DFT results

orthorhombic Al2ScInN4 [Pmm2] by PET-OMAD-S (machine-learned potential) → cell volume per atom 12 Å³ per atom
tetragonal AuPd6Cd [P4/mmm] by PBEsol → cell volume per atom 15 Å³ per atom
orthorhombic W3MoS8 [Imm2], -1.6% biaxial strain in the (001) plane by PBE+D3(BJ) → cell volume per atom 17 Å³ per atom
orthorhombic Al2AuInP4 [Pmm2], -0.8% uniaxial strain along [010] by PBE → density of states N(E) averaged over approximately E_F ± 0.2 eV 0.325 states/eV per atom
N-phase NbNaO3 by GLLB-SC → theoretical smallest direct gap 5.038 eV; vs measured: NbNaO3 (Pbcm): smallest direct gap 4.45 eV (295 K, spectroscopic ellipsometry)
trigonal CdBeNBr [P3m1], at 5 GPa by PBEsol → cell volume per atom 17 Å³ per atom
B3P2As [I-4m2], +0.5% uniaxial strain along [100] by GFN1-xTB (tight binding) → theoretical smallest direct gap 1.933 eV
trigonal TiSe2 [P-3m1], on the lattice of SnSe2 by PBE+D3(BJ) → softest optical mode frequency at q = 0 (negative if unstable) -36.17 cm-1